Q: What does rSCAN give for CoIr3Ni2Si3 (space group P3m1) (remark: doubtful: it includes the strain energy of another functional's geometry)?
A: The formation energy per atom is -0.22 eV per atom.

Task: estimate the PET-OMat-S (machine-learned potential) result for CoNiC2O6 (space group R-3) ((10-10) biaxial strain, ε = +0.8%).
Answer: volume 9.6 Å³/atom

Q: What does rev-vdW-DF2 give for ordered MoSe0.5Te1.5 (space group P3m1) ((0001) biaxial strain, ε = -1%)?
A: The volume is 23.9 Å³/atom.

In experiments on Al (Fm-3m), the shear modulus is 27 GPa (291 K), the Young's modulus is 70 GPa (bulk), the C11 is 106.9 GPa (fcc, single crystal) and the C12 is 61 GPa (face-centred cubic, literature experiment).
Task: estimate the DFT (PBEsol) result for aluminum (Al) (space group Fm-3m).
Answer: density of states within about 0.2 eV of the Fermi energy 0.391 states/eV per atom, Fermi velocity averaged over the Fermi surface 14.94 10⁵ m/s, VRH shear modulus G 34.46 GPa, VRH Young's modulus 90.81 GPa, elastic stiffness constant C11 121.7 GPa and elastic stiffness constant C12 63.45 GPa

Q: What does PET-MAD-S 1.6 (machine-learned potential) give for Mg2Cd2SeTe3 (space group R3m)?
A: The elastic stiffness constant C44 is 11.38 GPa, the Poisson's ratio (Voigt–Reuss–Hill average) is 0.347, the longitudinal wave velocity of the polycrystalline aggregate is 3.464 km s⁻¹, the polycrystalline shear wave velocity is 1.677 km s⁻¹ and the Debye characteristic temperature from elastic data is 175.5 K.

Q: What does B3LYP give for PZT 50/50 (Pb2ZrTiO6) (space group P4mm)?
A: The theoretical lowest direct band-gap energy E_dir is 4.604 eV.

Q: What does MACE-MPA-0 (machine-learned potential) give for Na2LiSbO4 (space group P-6m2) ((0001) plane strained biaxially by +1%, remaining dimensions unchanged)?
A: The lowest optical-branch frequency at the BZ center (negative for an imaginary mode) is 95.10 cm-1.

Q: What does r²SCAN+rVV10 give for nickel(II) hexafluoroantimonate (NiSb2F12) (space group P-1)?
A: The formation energy per atom is -2.48 eV per atom.

Task: estimate the DFT (PBE) result for ZrTi2N3 (space group P-3m1).
Answer: lattice parameter along the a axis 3.094 Å, c-axis lattice parameter 7.566 Å, volumetric mass density 6.064 g/cm3 and average nearest-neighbor distance ⟨dNN⟩ 2.170 Å

Task: estimate the HSE06@PBE result for SnWO5 (space group I4mm) (under 3 GPa pressure).
Answer: theoretical VBM–CBM gap 3.99 eV

Q: What does DFT (PBEsol) give for Sc4GeAlC2 (space group P-6m2)?
A: The density of states within about 0.2 eV of the Fermi energy is 0.453 states/eV per atom.

Task: estimate the DFT (r2SCAN) result for Ca2ZrTiO6 (space group Pmm2) (remark: doubtful).
Answer: electron effective mass 1.10 m₀

Q: What does DFT (PBEsol) give for thortveitite-type indium germanate (space group C2/m) (-1% uniaxial deformation along [010])?
A: The maximum first-shell In–neighbour separation r_max is 2.219 Å and the strain averaged over the two transverse directions is 0.335 %.

In the lab, unstrained SrF2 (Fm-3m) shows a volume of 15.54 Å³/atom (diffraction).
Q: What does DFT-LDA give for fluorite-type strontium fluoride ((001) biaxial strain, ε = -2.25%)?
A: The volume is 14.7 Å³/atom.

Task: estimate the DFT (PBE) result for LaNiAg (space group P-62m).
Answer: formation energy per atom -0.29 eV per atom

Task: estimate the SevenNet-l3i5 (machine-learned potential) result for Ca2TiMnO6 (space group Fm-3m) (remark: not the ground state).
Answer: bulk modulus B 170 GPa